{"formula": "Ba1 Mg1 O1 Pb2", "sg": "No. 123", "xc": "HSE06", "remark": "without LO-TO splitting", "highest-frequency Γ mode without LO–TO splitting [1/cm]": 330}
{"formula": "Al1 Ni7", "sg": "No. 139", "case": "+1.5% equibiaxial strain in (100)", "xc": "BLYP", "magnetic moment [Bohr magnetons per atom]": 0.31}
{"formula": "Mn1 Ru2 Sb1", "sg": "No. 166", "xc": "r2SCAN", "DOS near E_F (about ±0.4 eV) [states/eV per atom]": 0.407, "maximum phonon frequency at Γ (simulation cell) [1/cm]": 232.5, "maximum site-projected spin moment [μB]": 3.932, "observed": "Mn1 Ru2 Sb1 (Fm-3m): ordered moment 4.4 μB (for Mn, neutron diffraction)"}
{"formula": "Li2 Na2 S3 Se1 Zn2", "sg": "No. 8", "xc": "r2SCAN", "atomic volume [Å3/atom]": 18.8}